DFT-PBE run on Li2HCl (space group P4/mbm) finished: hole mass (harmonic mean over directions) = 0.733 m_e
DFT-PBE run on Al₅InO₁₂W (space group #1) (remark: doubtful) finished: hole mass (harmonic mean over directions) = 3.379 m_e
DFT-PBE run on CoGePtSi (space group #6), -1.5% biaxial strain in the (001) plane finished: volume = 14 Å³ per atom
GW (G0W0 from PBE) run on 2H-aluminum phosphide, +2% uniaxial strain along [1-100] finished: computed smallest direct gap = 3.035 eV [lab value: unstrained AlP (F-43m): smallest direct gap 3.6 eV (298 K)]
DFT-PBE run on N₆Nb₃TaV₂ (space group #156), +0.75% biaxial strain in the (0001) plane finished: density of states within about 0.4 eV of the Fermi level = 0.190 states/eV per atom, energy relative to the unstrained cell = 2.448 meV/atom, mean in-plane stress, positive in tension = 5.255 GPa
HSE06@PBE run on Al₃As₂P (space group #119) finished: computed band gap = 2.1 eV
PET-OMAD-S (machine-learned potential) run on Sc3Al2InN6 (space group P1), P1 order finished: transverse speed of sound in a polycrystal = 4.819 km/s, elastic Debye temperature = 725.3 K
DFT (r2SCAN) run on Cs₂TiF₆ (cesium hexafluorotitanate) (space group #164), -2.4% uniaxial strain along [1-100] finished: mean transverse strain = 0.905 %
DFT-PBE run on Al₉Sr₅ (space group #166), +1% biaxial strain in the (0001) plane finished: strain normal to the (0001) plane = -0.407 %
GFN1-xTB (tight binding) run on PtS₂ (platinum disulfide) (space group #164), -1.6% biaxial strain in the (0001) plane finished: lowest optical phonon at the zone centre (negative if imaginary) = -321.2 cm⁻¹
HSE06@PBE run on H₄Mg₃O₅ (space group #164) finished: computed smallest direct gap = 5.671 eV
mBJ run on stishovite (silica) (space group #136) finished: computed band gap = 6.5 eV [lab value: optical gap 8.75 eV (single crystal, 290 K, optical absorption threshold)]
DFT (r2SCAN) run on O₇ScSi₂Y (space group #5) (remark: without LO-TO splitting) finished: top optical phonon = 1067 cm⁻¹
DFT-PBEsol run on Pt8Ge3Si5 (space group Pm) finished: energy of formation = -0.6 eV per atom
DFT-PBE run on FeLi₂MnO₄ (space group #119), +2% uniaxial strain along [110] finished: lattice constant a = 4.115 Å, lattice constant c = 8.558 Å, density = 4.324 g/cm³, mean distance to the nearest neighbour = 2.011 Å, shortest distance from Li to its first shell of neighbours = 2.059 Å, longest distance from Li to its first shell of neighbours = 2.219 Å
WC run on BiSb5Te9, sheet, +0.5% uniaxial strain along a shortest lattice vector finished: ionization potential = 5.0 eV
PBE+D3(BJ) run on CsTlCl₃ (cesium thallium trichloride) (space group #225), +1% uniaxial strain along [111] finished: computed smallest direct gap = 1.595 eV
DFT (r2SCAN) run on AlAs₄In₅P₂ (space group #6), -0.8% biaxial strain in the (001) plane finished: computed smallest direct gap = 0.467 eV
DFT-PBE run on CdMgTe₄Zn₂ (space group #6), -2.25% biaxial strain in the (001) plane finished: computed smallest direct gap = 1.119 eV
DFT-PBEsol run on CaZrO3 (space group Cm) finished: computed smallest direct gap = 3.068 eV
PET-OMat-S (machine-learned potential) run on C₂NbTa (space group #187) finished: lowest optical phonon at the zone centre (negative if imaginary) = 68.32 cm⁻¹
SevenNet-l3i5 (machine-learned potential) run on MoS₄V, two-dimensional crystal, +1.6% uniaxial strain in its plane, at right angles to a shortest lattice vector, other dimensions held finished: energy relative to the unstrained cell = 2.563 meV/atom, uniaxial stress, positive in tension = 1.739 N/m
MACE-MPA-0 (machine-learned potential) run on AgCa₂IO₆ (space group #225) finished: volume = 14 Å³ per atom
DFT-PBE run on B₄Co₅Sc₂ (space group #55) finished: volume = 10 Å³ per atom